First-principles data

When unstrained NiFe (alloy, Fm-3m) is measured, the ordered moment is 2.6 μB (for Fe, neutron diffuse scattering). DFT-LDA gives L10 NiFe (P4/mmm) (+0.5% uniaxial strain along [100]) a density of states within about 0.2 eV of the Fermi level of 0.662 states/eV per atom, a mean Fermi velocity of 4.340 10⁵ m/s, a spin polarisation near the Fermi level of -44.91 % and a largest spin moment on one atom of 2.583 μB.
PBE+D3(BJ) predicts that ordered W0.5Mo0.5S0.5Se1.5 (Pmn21) (+1% biaxial strain in the (010) plane, other dimensions held) has a hole mass (harmonic mean over directions) of 0.788 m_e, an energy relative to the unstrained cell of 2.608 meV/atom and a mean in-plane stress, positive in tension of 2.368 GPa.
SevenNet-l3i5 (machine-learned potential) gives PbGe3 (P-4m2) an elastic constant C44 of 14.92 GPa, a Poisson's ratio (Hill average) of 0.374, a longitudinal speed of sound in a polycrystal of 3.310 km/s, a transverse speed of sound in a polycrystal of 1.485 km/s and an elastic Debye temperature of 163.6 K.
PBE+U predicts that NaCaNiF6 (P-31c) has a lattice constant a of 5.468 Å and a lattice constant c of 9.513 Å.
DFT (r2SCAN) predicts that PbPdS2 (Imma) (at 8 GPa) has a calculated smallest direct gap of 0.512 eV.
DFT (PBEsol) predicts that ordered Ta0.5Nb0.5C (P-6m2) (+1.6% biaxial strain in the (0001) plane) has a density of states within about 0.2 eV of the Fermi level of 0.435 states/eV per atom, a mean Fermi velocity of 6.261 10⁵ m/s, an energy relative to the unstrained cell of 10.62 meV/atom and a mean in-plane stress, positive in tension of 8.639 GPa.
r2SCAN+D3(BJ) gives ordered WS0.5Se0.5Te (P3m1) (+1.5% biaxial strain in the (0001) plane) (remark: without LO-TO splitting) a top optical phonon of 388 cm⁻¹.
PET-OMAD-S (machine-learned potential) gives Hf2Ru5N7 (C2/m) a lowest optical phonon at the zone centre (negative if imaginary) of -314.4 cm⁻¹.